Calculated properties

We ran HISS on Pd₃Si (space group #221) and found that its calculated band gap is 0.00 eV.
When Cs₄TlCl₅ (space group #79) ([100] axis strained uniaxially by +1.2%) is calculated with N12-SX, the calculated band gap is 5.26 eV.
We ran HSE on MoSiGe (space group #153) and found that its calculated band gap is 0.49 eV.
We ran HSE on YTiAl (space group #129) (in the unit cell of YHfAl) and found that its calculated band gap is 0.00 eV.
When Mg₄ZnSe₅ (space group #119) is calculated with r²SCAN, the calculated band gap is 2.87 eV.
When SrCa₃Li₂ (space group #99) is calculated with GGA-PBEsol, the calculated band gap is 0.00 eV.
When SiCl₂ (silicon dichloride) (space group #62) is calculated with SCAN+rVV10, the calculated band gap is 2.12 eV.
We ran WC on TiRh₇ (space group #225) ((001) plane strained biaxially by +3%) and found that its calculated band gap is 0.00 eV.
We ran DD-PBE0 on hexagonal LiO (space group P63/mmc) (+0.8% biaxial strain in the (10-10) plane) and found that its calculated band gap is 5.79 eV. In experiments on unstrained LiO (P63/mmc), the optical gap is 3.0 eV (powder, 295 K, UV/Vis diffuse reflectance).
We ran TM on La₆MnZnN₂ (space group #139) and found that its calculated band gap is 0.00 eV.
We ran GGA-PBEsol on ZrRhNiZn (space group #216) and found that its calculated band gap is 0.00 eV.
When LiSrP (space group P-6m2) (+2.4% biaxial strain in the (11-20) plane) is calculated with HSE, the calculated band gap is 1.27 eV.
When Ti₃S₂Se₄ (space group #156) (in the unit cell of Zr₃S₂Se₄) is calculated with HSE06+D3(BJ), the calculated band gap is 0.83 eV.
We ran r²SCAN on CaCdPH (space group #186) and found that its calculated band gap is 1.47 eV.
When HfZr₂S₅Se (space group #156) is calculated with HISS, the calculated band gap is 1.55 eV.
We ran HSE on MgZn3Se2Te2 (space group C2) and found that its calculated band gap is 2.41 eV.
We ran optB86b-vdW on TiVRuC (space group P-3m1) and found that its calculated band gap is 0.00 eV.
We ran HSE on ZnHgS2 (space group I-42d) and found that its calculated band gap is 1.61 eV.
We ran HSE on LaEuPo₂ (space group #123) (applied [001]–[100] shear of +1.5%) and found that its calculated band gap is 0.00 eV.
We ran LDA on GaAlN₂ (space group #12) and found that its calculated band gap is 2.42 eV.
We ran r2SCAN+rVV10 on As2Se3 (space group C2/m) (-0.5% uniaxial strain along [010]) and found that its calculated band gap is 0.76 eV. Experimentally, unstrained As2Se3 (phase not stated) has an optical gap of 1.78 eV (single crystal, 298 K, photon energy where absorption coefficient is 100 cm-1).
We ran PBEsol+DMFT on ZrCoNiSi₂ (space group #119) ([001] axis strained uniaxially by +1%) and found that its calculated band gap is 0.00 eV.
When Ta₂CN (space group #156) is calculated with AM05, the calculated band gap is 0.00 eV.
We ran WC on HfCoGa₅ (space group #123) and found that its calculated band gap is 0.00 eV.
We ran HSE on BaSrNi₂Si₂ (space group #99) and found that its calculated band gap is 0.00 eV.
When orthorhombic tin(II) selenide (space group #62) (applied [010]–[100] shear of +2.25%) is calculated with HSE (remark: doubtful: the cell may not be fully relaxed), the calculated band gap is 1.06 eV. In the lab, unstrained SnSe (Pnma) shows a band gap of 0.9 eV (approximate).
When cubic gallium(III) nitride is calculated with DSH, the calculated band gap is 3.36 eV. Measurements on it find a band gap of 3.23 eV (zincblende, 298 K).
We ran HSE12s+SOC on Ti₄AsSiN₂ (space group #187) and found that its calculated band gap is 0.00 eV.
When SnMgSe₂ (space group #186) is calculated with HSE, the calculated band gap is 1.45 eV.
We ran rev-vdW-DF2 on Pd₆In₃Hf₂Ga (space group #65) and found that its calculated band gap is 0.00 eV.
We ran r²SCAN on MgLaScCd (space group #216) (uniaxially strained by +2% along [100], zero transverse strain) and found that its calculated band gap is 0.00 eV.
When KNbS2 (space group P-6m2) is calculated with HSE03, the calculated band gap is 1.17 eV.